Q: What does PET-MAD-S 1.6 (machine-learned potential) give for CaRb2H4 in I4/mmm ((110)-plane biaxial strain: -1%)?
A: The volume per atom is 20.9 Å^3/atom.
Experimentally, unstrained CaRb2H4 (I4/mmm) has a volume of 21.43 Å³/atom (diffraction).

Task: estimate the PBEsol result for ordered Ta0.5Nb0.5N in Imm2.
Answer: volume per atom 10.7 Å^3/atom